{"formula": "Ba2ZnAl7", "sg": "P-4m2, tetragonal", "case": "neutral native aluminum interstitial, periodic cell with 40 atoms", "xc": "r2SCAN+SOC", "D(E) averaged from about 0.4 eV below to about 0.4 eV above EF [states/eV per atom]": 0.272}
{"formula": "Hf2ZrSe2Te4", "sg": "P3m1, trigonal", "case": "arsenic substitutional on selenium (next to 3 Zr), site fraction 1/8", "xc": "HSE06+D3(BJ)", "remark": "doubtful: it includes the strain energy of another functional's geometry", "substitution energy [eV]": 1.73}
{"formula": "ScTaRuIr", "sg": "F-43m, cubic", "case": "neutral antisite ruthenium on the scandium sublattice, vs. pure elements, 32 atoms/cell", "xc": "optB88-vdW", "remark": "doubtful: it includes the strain energy of another functional's geometry", "E_form [eV]": 1.51}
{"formula": "KGeVCl6", "sg": "P312, trigonal", "xc": "DFT-r2SCAN", "volume [A^3/atom]": 27.9}
{"formula": "rutile MnO2", "case": "iron substitutional on manganese, site fraction 1/8", "xc": "r2SCAN+rVV10", "D(E) averaged from about 0.4 eV below to about 0.4 eV above EF [states/eV per atom]": 0.090, "degree of spin polarisation around EF [%]": 36.84, "total spin moment ms of the cell [μB]": 0.994, "maximum site-projected spin moment [μB]": 2.737}
{"formula": "Be4B", "sg": "P4/nmm, tetragonal", "case": "neutral boron-site vacancy, boron-rich, 40 atoms/cell", "xc": "DFT-HSE06", "remark": "doubtful: it includes the strain energy of another functional's geometry", "E_form [eV]": 2.38}
{"formula": "TiMo3S2Te6", "sg": "Pm", "case": "Bi substituting for Mo (next to 2 S and 4 Te), 1 in 6", "xc": "r2SCAN+rVV10", "remark": "doubtful: it includes the strain energy of another functional's geometry", "substitution energy [eV]": 3.51}
{"formula": "U2Pt2In", "sg": "P42/mnm", "xc": "DFT-r2SCAN", "D(E) averaged from about 0.4 eV below to about 0.4 eV above EF [states/eV per atom]": 1.182, "degree of spin polarisation around EF [%]": 38.75, "maximum site-projected spin moment [μB]": 2.071}
{"formula": "MgY2Sc", "sg": "P4/mmm, tetragonal", "xc": "optPBE-vdW", "c13 [GPa]": 38.79, "c33 [GPa]": 45.67, "c44 [GPa]": 32.23, "Poisson's ratio (Voigt–Reuss–Hill average)": 0.314, "polycrystalline longitudinal sound velocity [km s⁻¹]": 4.255, "transverse elastic wave velocity in the polycrystal [km s⁻¹]": 2.218}
{"formula": "MgYSn2", "sg": "I4/mmm, tetragonal", "case": "(100) surface plane, d_slab = 4.5 Å", "xc": "DFT-PBEsol", "surface energy γ [J/m^2]": 0.80}
{"formula": "SnCl2", "sg": "C2/m, monoclinic", "xc": "DFT (LDA)", "volume [A^3/atom]": 25.1, "expt.": "SnCl2 (Pnma): volume 26.49 Å³/atom (diffraction)"}
{"formula": "Ti5TaRu6", "sg": "Immm, orthorhombic", "xc": "DFT (LDA)", "remark": "doubtful: the average over energy may be far from the value at the Fermi level itself, and can even change the other way", "D(E) averaged from about 0.4 eV below to about 0.4 eV above EF [states/eV per atom]": 0.514}